When Fe2CoSn (F-43m) is calculated with r2SCAN, the formation energy per atom is 0.07 eV atom⁻¹.

When SrAlSiN$_{3}$ (P2$_{1}$, #4) is calculated with HSE06, the calculated smallest direct gap is 4.76 eV, the crystal density is 4.20 g/cm3 and the energy relative to the most stable decomposition products is 6 meV per atom. Experiment gives SrAlSiN3 (orthorhombic, Cmc21) a density of 4.145 g/cm³ (calculated from X-ray cell).

When Bi$_{6}$WO$_{12}$ (R$\bar{3}$, #148) is calculated with r²SCAN+rVV10, the net magnetization is 0.00 μB per atom.

We ran r²SCAN+D4 on As$_{4}$S$_{4}$ (C2/c, #15) and found that its volume per atom is 25.4 Å3/atom. When it is measured, the volume is 25.36 Å³/atom (diffraction).